{"formula": "tolbachite (CuCl2)", "sg": "C2/m", "xc": "LDA (VWN)", "largest spin moment on one atom [μB]": 0.000, "measured": "ordered moment = 0.5 μB (monoclinic layered, for Cu, 2 K, neutron powder diffraction)"}
{"formula": "Sr3NiVO7", "sg": "I4mm, tetragonal", "xc": "PBE+U", "largest spin moment on one atom [μB]": 1.440}
{"formula": "H2FeO2", "case": "sheet", "xc": "r2SCAN+rVV10", "largest spin moment on one atom [μB]": 3.674}
{"formula": "NiClI", "case": "two-dimensional (2D) nanosheet", "xc": "rSCAN", "largest spin moment on one atom [μB]": 1.474}